Calculated properties

Br6GeMg2, 2D slab, fixed Mg2SnBr6 cell / PBEsol / mean nearest-neighbour distance: 2.708 Å / thickness excluding van der Waals radii: 3.038 Å / Ge-site bond length averaged over the 6 nearest neighbours: 2.814 Å
Ni3Pd (space group Cmmm, No. 65) / PBEsol / magnetic moment: 0.57 μB/atom [lab value: Ni0.75Pd0.25 (alloy, Fm-3m): saturation moment per atom 0.59 μB]